DFT results

1. GeS2 in P42/nmc: r2SCAN+D3(BJ) (remark: doubtful: it includes the strain energy of another functional's geometry) formation energy -0.4 eV/atom [measured: GeS2 (phase not stated): formation enthalpy = -125.4 kJ/mol (298 K)]
2. TaCrMo2P4 in Pmm2, No. 25: LAK (remark: doubtful: it includes the strain energy of another functional's geometry) formation energy -0.5 eV/atom
3. Zr2CO in P4/mmm: PBEsol formation energy -1.8 eV/atom
4. Ba3Zr2Te7 in I4/mmm, No. 139: PBE formation energy -1.2 eV/atom
5. Cu2SnBi in P-6m2, No. 187: RPBE formation energy 0.1 eV/atom
6. CoCuAl2 in P4/mmm, No. 123: PBE formation energy -0.4 eV/atom
7. ZrNiSi4 in P2/c, No. 13: MACE-MPA-0 (machine-learned potential) formation energy -0.3 eV/atom
8. RhIrAl2 in P4/mmm, No. 123: LDA formation energy -1.0 eV/atom
9. Na4Mn4PAs3 in Pmm2, No. 25, spins ferromagnetic: PBEsol formation energy -0.3 eV/atom
10. Pb3SnNb2O9 in P4/mmm: PBEsol formation energy -1.8 eV/atom
11. YF3 in Fm-3m: WC formation energy -4.0 eV/atom [measured: YF3 (Pnma): formation enthalpy = -1718.8 kJ/mol, or -4.4535 eV/atom (298 K)]
12. Pb3HfNb2O9 in Cmmm, No. 65: PBE (remark: doubtful: it includes the strain energy of another functional's geometry) formation energy -2.2 eV/atom
13. Y2Ti2O3S3 in P-4m2, No. 115: LDA (remark: doubtful: it includes the strain energy of another functional's geometry) formation energy -2.5 eV/atom
14. LaScB4C4 in P4/m, No. 83: PBEsol formation energy -0.4 eV/atom
15. Pt3Al in Pm-3m: PET-MAD-S 1.6 (machine-learned potential) formation energy -0.7 eV/atom [measured: Pt3Al (P4/mbm): formation enthalpy = -280 kJ/mol (quoted from the de Boer 1988 and Pretorius 1991 compilations)]
16. ZrS2 (zirconium disulphide) in P42/nmc, No. 137: SCAN (remark: doubtful: it includes the strain energy of another functional's geometry) formation energy -1.6 eV/atom [measured: ZrS2 (P-3m1): formation enthalpy = -135.3 kcal/mol (298 K)]
17. ZnBi2TiO6 in P4/mmm: PBE formation energy -1.5 eV/atom
18. InB4AsSb4 in R3m: PBE formation energy 0.3 eV/atom
19. CrBr2 (chromous bromide) in P-3m1, No. 164: PET-OMat-S (machine-learned potential) (remark: doubtful: it includes the strain energy of another functional's geometry) formation energy -0.7 eV/atom [measured: CrBr2 (monoclinic, C2/m): formation enthalpy = -302.1 kJ/mol, or -1.044 eV/atom (298 K)]
20. Ru5Ni3Ag2 in Cmmm, No. 65: r2SCAN (remark: doubtful: it includes the strain energy of another functional's geometry) formation energy 0.5 eV/atom
21. AuCuSb in P4/nmm, No. 129: MACE-MPA-0 (machine-learned potential) (remark: doubtful: it relaxed to a cell whose proportions differ from the given one's by over 8%) formation energy 0.0 eV/atom
22. Sn2ZrNbO6 in R3m, No. 160: r2SCAN formation energy -2.3 eV/atom
23. AuIn2 in R3m, No. 160: PBE formation energy -0.1 eV/atom [measured: AuIn2 (Fm-3m): formation enthalpy = -18 kcal/mol (298.15 K)]
24. SnSb2Se2Te2 in R3m, No. 160: SevenNet-l3i5 (machine-learned potential) (remark: doubtful: it includes the strain energy of another functional's geometry) formation energy -0.2 eV/atom
25. Ba2SnTiO6 in P4/mmm, No. 123: MACE-MPA-0 (machine-learned potential) formation energy -2.8 eV/atom
26. Ru3Sb in Pm-3m, No. 221: PBEsol formation energy 0.3 eV/atom
27. Fe2RhCo in Cmmm: r2SCAN (remark: doubtful: it includes the strain energy of another functional's geometry) formation energy -0.2 eV/atom
28. PdNiGe in P63/mmc, No. 194: PBEsol formation energy -0.4 eV/atom
29. Co2MoVSb4 in P-6m2: LDA formation energy -0.1 eV/atom
30. MoZr2N3 in P-3m1, No. 164: PET-MAD-S 1.6 (machine-learned potential) formation energy -1.4 eV/atom
31. YGa2AlN4 in Pm, No. 6: PBEsol formation energy -1.0 eV/atom
32. AuCu2Sn in F-43m, No. 216: PBE formation energy 0.1 eV/atom